Simulation summary

[SevenNet-0 (machine-learned potential)] CuCr₂SnO₆ in R3: arithmetic mean of the Voigt and Reuss shear moduli = 52.35 GPa, modulus of elasticity (Hill average) = 138.5 GPa, C11 = 232.7 GPa, C12 = 128.8 GPa, C13 = 81.48 GPa, C33 = 161.3 GPa
[HISS] B4 MgS: theoretical electronic band gap = 5.09 eV
[GGA-PBEsol] SnTe₂ in Fd3̄m: E_form = -0.11 eV atom⁻¹
[r2SCAN+rVV10] Sn₃Br₄I₂ in P3̄m1, under biaxial strain of +1% in the (0001) plane: (0001) out-of-plane strain = -1.260 %
[GGA-PBEsol] Ga7P2As3Sb2 in R3m: volume per atom = 23.5 Å³ per atom
[MS1] ordered Mg₀.₅Cd₀.₅S₀.₅Te₀.₅ in R3m: m_h* (harmonic average over directions) = 0.336 m_0
[GGA-PBEsol] VMnIrNi in Pmmm (remark: doubtful): K_0 = 242 GPa
[r²SCAN] Ga5BN5P in Cm: lattice constant a = 16.85 Å, b lattice parameter = 3.225 Å, unit-cell edge length c = 5.161 Å, ρ_calc = 5.452 g/cc, average nearest-neighbor distance = 1.861 Å, β angle of the conventional unit cell = 91.35 °
[r²SCAN] Mg₂Fe₃Ga in R3̄m: E_form = 0.01 eV atom⁻¹
[HSE] Nb₂GaC MAX phase in P6₃/mmc: volume per atom = 14.3 Å³ per atom
[r²SCAN] ZnWSe₄ in P2₁2₁2 (remark: doubtful: it includes the strain energy of another functional's geometry): energy relative to the P2/c ordering = 7.843 meV atom⁻¹
[GGA-PBEsol] MnCoNi₁₄ in Amm2, uniaxial strain ε = -1.2% along [010]: net magnetic moment μ = 0.82 μ_B/atom
[MACE-MPA-0 (machine-learned potential)] ordered PbHf₀.₂₅Zr₀.₇₅S₃ in Pm: volume per atom = 24.7 Å³ per atom
[r2SCAN+D3(BJ)] C₃H₃N₇S₃ in P1̄: lattice constant a = 5.112 Å, unit-cell edge length c = 10.04 Å, ρ_calc = 1.789 g/cc, average nearest-neighbor distance = 1.298 Å
[PET-OMat-S (machine-learned potential)] MnMoFe₂As₄ in Pm: arithmetic mean of the Voigt and Reuss shear moduli = 69.13 GPa, modulus of elasticity (Hill average) = 176.1 GPa, Poisson's ratio (Hill) = 0.274, longitudinal acoustic velocity (polycrystalline average) = 5.309 km/s, isotropic aggregate V_S = 2.963 km/s, Debye temperature from elastic constants = 399.8 K
[MGGAC] Co3Mo2Al in P4/mmm: DOS near E_F (about ±0.2 eV) = 0.397 states/eV per atom
[vdW-DF2] TlH2N in P21/m: m_h* (harmonic average over directions) = 0.831 m_0
[r²SCAN] ε1-Cu₃Ge: lattice constant a = 4.182 Å, b lattice parameter = 5.233 Å, unit-cell edge length c = 4.528 Å, ρ_calc = 8.823 g/cc, average nearest-neighbor distance = 2.571 Å; vs experiment: a = 4.2 Å (on the paper's own axes)
[WC] body-centered cubic Pd: volume per atom = 14.8 Å³ per atom; vs experiment: Pd (Fm-3m): volume = 14.71 Å³/atom (diffraction)
[GGA-PBEsol] Mg₂YPO₆ in R3: E_form = -2.68 eV atom⁻¹
[HSE] L12 TiNi3 in Pm-3m (remark: doubtful: it includes the strain energy of another functional's geometry): E_form = -0.41 eV atom⁻¹; vs experiment: TiNi3 (D024, P63/mmc): formation enthalpy = -140 kJ/mol
[DFT-LDA] Cd4GeSiO8 in P2/m, +0.8% biaxial strain in the (010) plane: electron band mass = 0.17 m_0
[PET-OMat-S (machine-learned potential)] Fe₂Ru₉Pd in P4/mmm: E_form = 0.18 eV atom⁻¹
[PET-OMat-S (machine-learned potential)] Mo3IrN in Pm-3m: volume per atom = 13.6 Å³ per atom